## anatase (TiO₂), -2% isotropic strain within the (001) plane
DFT (PBE) results
E(ε) − E(0): 7.237 meV/atom
half-trace of the in-plane stress tensor (compression negative): -4.852 GPa

## CdMg2O3 in P3m1
RPBE results
calculated electronic band gap: 1.10 eV

## ordered RuGe₀.₅Si₀.₅ in P4/mmm
PET-OMat-S (machine-learned potential) results
wavenumber of the lowest-lying optical phonon at the Brillouin zone centre (negative if imaginary): 95.14 cm⁻¹

## Pb4SSeTe2 in P2/m, +5.4% shear strain between [100] and [010]
GFN1-xTB (tight binding) results
E(ε) − E(0): 15.44 meV/atom
shear stress: 3.363 GPa

## AgBiO3 in R-3
r2SCAN meta-GGA results
volume per atom: 14.7 Å³/atom
measured: volume 14.81 Å³/atom (diffraction)

## SiC in P6̄m2
MACE-MPA-0 (machine-learned potential) results
Voigt–Reuss–Hill shear modulus: 116.0 GPa
E_Hill: 273.4 GPa
elastic stiffness c11: 348.5 GPa
elastic stiffness c12: 116.3 GPa
elastic stiffness c13: -17.29 GPa
elastic stiffness c33: 417.9 GPa
measured: SiC (phase not stated): shear modulus 186 GPa; SiC (α, P63mc): Young's modulus 414 GPa (ceramic)

## CaTiO3 in P4mm
PBE+SOC results
calculated E_g (direct): 2.833 eV
measured: CaTiO3 (orthorhombic perovskite, Pnma): smallest direct gap 3.5 eV (Gamma-Gamma, approximate)

## Ru2CoNi in P4/mmm
DFT-LDA results
DOS near E_F (about ±0.2 eV): 1.669 states/eV per atom
spin polarization ratio near the Fermi energy: -36.28 %
highest spin magnetic moment among all atomic sites: 0.897 μ_B

## cubic Na₃SbSe₄, -1.2% isotropic strain within the (001) plane
DFT (PBE) results
remark: without LO-TO splitting
ω_max(Γ): 243 cm⁻¹

## AlNbC2 in P63mc, on the lattice of GaNbC2
DFT (PBE) results
average nearest-neighbor distance: 2.032 Å
average Al-site bond length (4 nearest neighbors): 2.093 Å

## Hf₂BiKO₆ in Amm2, +1.5% biaxial strain parallel to (100), zero out-of-plane strain
DFT (PBEsol) results
remark: doubtful
E(ε) − E(0): 5.835 meV/atom

## MgZnAs2O7 in C2, C2 order with 33% unlike pairs
DFT (PBEsol) results
remark: doubtful: the cells may differ in a second way, such as a distortion that only some of them made, so their differences needn't come from the stated change
energy measured from that of the C2 ordering with an unlike-pair fraction of 100%: -2.569 meV/atom

## GaBP2 in P3m1, +1.6% biaxial strain in the (0001) plane, other dimensions held
PBE+D3(BJ) results
electron effective mass m*: 0.33 m_e

## Cu3Au-type Cu₃Pt
MACE-MPA-0 (machine-learned potential) results
polycrystalline P-wave velocity: 4.320 km/s
transverse wave speed c_T in a polycrystalline solid: 2.156 km/s
elastic-constant Debye temperature T_D: 306.4 K

## GaS in P6₃mc, [11̄00]–[112̄0] shear strain: +3.38%
PBE+D3(BJ) results
remark: without LO-TO splitting
ω_max(Γ): 358 cm⁻¹
measured: unstrained GaS (β, P63/mmc): highest zone-centre phonon 360.7 cm⁻¹ (293 K, A1g, Raman-active modes, Raman scattering)

## LaSi₆ in P4/nbm, in the LaAl₆ lattice
DFT (PBE) results
calculated electronic band gap: 0.00 eV

## VP₃O₉ in Cc
r2SCAN meta-GGA results
net spin moment: 0.15 Bohr magnetons per atom

## CuPt-ordered In₀.₅Ga₀.₅As, -1.2% isotropic strain within the (0001) plane
DFT (PBEsol) results
lattice parameter along the a axis: 4.105 Å
unit cell dimension c: 20.56 Å
ρ_calc: 5.551 g/cm^3
average nearest-neighbor distance: 2.489 Å
d_min(Ga–first shell): 2.444 Å
distance from gallium to the furthest atom in its first coordination sphere: 2.494 Å

## WHfC in P3m1
DFT (PBEsol) results
elastic stiffness c13: 143.9 GPa
elastic stiffness c33: 476.5 GPa
elastic stiffness c44: 105.2 GPa
VRH Poisson's ratio: 0.300
polycrystalline P-wave velocity: 5.193 km/s
transverse wave speed c_T in a polycrystalline solid: 2.775 km/s

## TaLi₇O₆ in R3, +3% uniaxial deformation along [0001]
HSE06@PBE results
calculated E_g (direct): 6.725 eV

## Ga₂InYO₆ in Cm, +2.4% uniaxial deformation along [100]
HSE06@PBE results
calculated electronic band gap: 3.44 eV

## willemite-II Si3N4 in I-43d, -3% biaxial strain in the (110) plane
GFN1-xTB (tight binding) results
remark: doubtful
harmonic mean of the directional hole effective masses: 2.221 m_e

## Sc₂GeSiO₇ in Cm, [010]–[001] shear strain: +1.5%
rigid-ion Morse (force field) results
E(ε) − E(0): 0.811 meV/atom
shear stress: 1.428 GPa

## B2 AgSc
DFT-LDA results
volume per atom: 18.6 Å³/atom
measured: volume 19.86 Å³/atom (diffraction)